1. WP [P6₃/mmc, #194]: r²SCAN mean atomic volume 14.4 A^3/atom [expt.: WP (Pnma): volume 14.39 Å³/atom (diffraction)]
2. cubic CdS [F4̄3m, #216]: PET-OMat-S+D3(BJ) (machine-learned potential) mean atomic volume 25.2 A^3/atom [expt.: volume 24.81 Å³/atom (diffraction)]
3. antifluorite Na₂Te, uniaxial strain ε = +0.8% along [110]: PBE mean atomic volume 33.5 A^3/atom [expt.: unstrained Na2Te (Fm-3m): volume 32.60 Å³/atom (diffraction)]
4. calcite CaCO3 [R-3c], -0.8% biaxial strain in the (0001) plane: PW91 mean atomic volume 12.5 A^3/atom [expt.: unstrained CaCO3 (R-3c): volume 12.27 Å³/atom (diffraction)]
5. YTe [P-6m2]: PET-OMat-S (machine-learned potential) mean atomic volume 29.6 A^3/atom [expt.: YTe (Fm-3m): volume 28.57 Å³/atom (diffraction)]
6. chalcopyrite LiGaTe2 [I-42d]: LDA mean atomic volume 28.2 A^3/atom
7. rock-salt CdTe [Fm3̄m, #225]: LAK mean atomic volume 30.3 A^3/atom [expt.: CdTe (F-43m): volume 34.01 Å³/atom (diffraction)]
8. NaCl-type SnSb: PET-OMat-S (machine-learned potential) mean atomic volume 29.5 A^3/atom [expt.: volume 28.79 Å³/atom (diffraction)]
9. L12 ScAl3 [Pm-3m]: PBEsol mean atomic volume 16.9 A^3/atom
10. LuNi2Ge2 [I4/mmm]: r²SCAN mean atomic volume 15.4 A^3/atom
11. B3 BeS: r²SCAN mean atomic volume 14.5 A^3/atom
12. hcp Cd [P6₃/mmc, #194], uniaxial strain ε = -0.8% along [0001]: r²SCAN mean atomic volume 21.9 A^3/atom [expt.: unstrained Cd (P63/mmc): volume 21.59 Å³/atom (diffraction)]
13. CsCl-type YAu: PET-OMAD-S (machine-learned potential) mean atomic volume 22.3 A^3/atom [expt.: volume 22.54 Å³/atom (diffraction)]
14. Ir, uniaxial strain ε = +1.2% along [001]: GFN1-xTB (tight binding) mean atomic volume 15.3 A^3/atom [expt.: unstrained Ir (Fm-3m): volume 14.15 Å³/atom (diffraction)]
15. rock-salt ScS [Fm3̄m, #225]: PBE+SOC mean atomic volume 17.8 A^3/atom [expt.: volume 17.23 Å³/atom (diffraction)]
16. antiperovskite K₃AuO, P = 1.5 GPa: PBEsol mean atomic volume 26.5 A^3/atom [expt.: K3AuO (Pm-3m) at ambient pressure: volume 28.78 Å³/atom (diffraction)]